{"compound": "Sc2Cu9Ga", "space_group": "P4/mmm", "method": "DFT-r2SCAN", "second-order elastic constant C33 [GPa]": 144.9, "second-order elastic constant C44 [GPa]": 76.29, "VRH Poisson's ratio": 0.339, "polycrystalline longitudinal elastic wave velocity v_l [km s⁻¹]": 4.943, "transverse sound velocity v_t of the polycrystalline aggregate [km s⁻¹]": 2.442, "Debye temperature from elastic constants [K]": 343.0}
{"compound": "BaCaPCl", "space_group": "R3m", "method": "DFT-r2SCAN", "second-order elastic constant C33 [GPa]": 48.31, "second-order elastic constant C44 [GPa]": 15.05, "VRH Poisson's ratio": 0.290, "polycrystalline longitudinal elastic wave velocity v_l [km s⁻¹]": 4.053, "transverse sound velocity v_t of the polycrystalline aggregate [km s⁻¹]": 2.204, "Debye temperature from elastic constants [K]": 234.6}
{"compound": "LuGaSn2", "space_group": "P4/nmm", "method": "DFT-PBEsol", "second-order elastic constant C33 [GPa]": 107.2, "second-order elastic constant C44 [GPa]": 22.13, "VRH Poisson's ratio": 0.339, "polycrystalline longitudinal elastic wave velocity v_l [km s⁻¹]": 3.341, "transverse sound velocity v_t of the polycrystalline aggregate [km s⁻¹]": 1.649, "Debye temperature from elastic constants [K]": 196.0}
{"compound": "rhombohedral Al6AsN5", "space_group": "R3, No. 146", "method": "DFT-PBEsol", "second-order elastic constant C33 [GPa]": 288.9, "second-order elastic constant C44 [GPa]": 77.37, "VRH Poisson's ratio": 0.268, "calculated Vickers hardness (empirical relation) [GPa]": 13.31, "polycrystalline longitudinal elastic wave velocity v_l [km s⁻¹]": 8.876, "transverse sound velocity v_t of the polycrystalline aggregate [km s⁻¹]": 4.994}
{"compound": "tetragonal Ga2Ir2La", "space_group": "P4/nmm, No. 129", "method": "DFT-HSE06", "second-order elastic constant C33 [GPa]": 209.5, "second-order elastic constant C44 [GPa]": 38.52, "VRH Poisson's ratio": 0.362, "polycrystalline longitudinal elastic wave velocity v_l [km s⁻¹]": 4.181, "transverse sound velocity v_t of the polycrystalline aggregate [km s⁻¹]": 1.945, "Debye temperature from elastic constants [K]": 244.9}
{"compound": "rhombohedral Bi2S3", "space_group": "R-3c, No. 167", "measured": "Bi2S3 (Pnma): longitudinal speed of sound = 2.864 km/s, transverse speed of sound = 1.6 km/s", "method": "DFT-r2SCAN", "second-order elastic constant C33 [GPa]": 65.97, "second-order elastic constant C44 [GPa]": 19.48, "VRH Poisson's ratio": 0.412, "polycrystalline longitudinal elastic wave velocity v_l [km s⁻¹]": 3.201, "transverse sound velocity v_t of the polycrystalline aggregate [km s⁻¹]": 1.241, "Debye temperature from elastic constants [K]": 138.2}
{"compound": "tetragonal Cu5Ni2Pt", "space_group": "I4/mmm, No. 139", "method": "DFT-PBEsol", "second-order elastic constant C33 [GPa]": 238.7, "second-order elastic constant C44 [GPa]": 110.5, "VRH Poisson's ratio": 0.347, "polycrystalline longitudinal elastic wave velocity v_l [km s⁻¹]": 5.063, "transverse sound velocity v_t of the polycrystalline aggregate [km s⁻¹]": 2.453, "Debye temperature from elastic constants [K]": 362.9}
{"compound": "rhombohedral F6InSb", "space_group": "R-3, No. 148", "method": "DFT (LDA)", "remark": "doubtful: it relaxed to a cell whose proportions differ from the given one's by over 8%", "second-order elastic constant C33 [GPa]": 78.22, "second-order elastic constant C44 [GPa]": 26.72, "VRH Poisson's ratio": 0.385, "polycrystalline longitudinal elastic wave velocity v_l [km s⁻¹]": 3.980, "transverse sound velocity v_t of the polycrystalline aggregate [km s⁻¹]": 1.719, "Debye temperature from elastic constants [K]": 240.9}
{"compound": "tetragonal Al4Ni3Ru", "space_group": "P4/mmm, No. 123", "method": "DFT-r2SCAN", "second-order elastic constant C33 [GPa]": 271.6, "second-order elastic constant C44 [GPa]": 135.0, "VRH Poisson's ratio": 0.268, "polycrystalline longitudinal elastic wave velocity v_l [km s⁻¹]": 7.026, "transverse sound velocity v_t of the polycrystalline aggregate [km s⁻¹]": 3.953, "Debye temperature from elastic constants [K]": 569.6}
{"compound": "rhombohedral Co3Sc4", "space_group": "R-3m, No. 166", "method": "DFT-HSE06", "second-order elastic constant C33 [GPa]": 129.3, "second-order elastic constant C44 [GPa]": 63.15, "VRH Poisson's ratio": 0.317, "polycrystalline longitudinal elastic wave velocity v_l [km s⁻¹]": 5.605, "transverse sound velocity v_t of the polycrystalline aggregate [km s⁻¹]": 2.899, "Debye temperature from elastic constants [K]": 378.1}
{"compound": "trigonal Ir3Ru3Ti2", "space_group": "P-3m1, No. 164", "method": "DFT-r2SCAN", "second-order elastic constant C33 [GPa]": 436.1, "second-order elastic constant C44 [GPa]": 103.5, "VRH Poisson's ratio": 0.325, "polycrystalline longitudinal elastic wave velocity v_l [km s⁻¹]": 5.464, "transverse sound velocity v_t of the polycrystalline aggregate [km s⁻¹]": 2.783, "Debye temperature from elastic constants [K]": 383.1}
{"compound": "tetragonal Al5Co2Ta", "space_group": "I4/mmm, No. 139", "system": "at 6 GPa", "method": "DFT-HSE06", "second-order elastic constant C33 [GPa]": 317.0, "second-order elastic constant C44 [GPa]": 137.3, "VRH Poisson's ratio": 0.210, "polycrystalline longitudinal elastic wave velocity v_l [km s⁻¹]": 7.255, "transverse sound velocity v_t of the polycrystalline aggregate [km s⁻¹]": 4.397, "Debye temperature from elastic constants [K]": 615.8}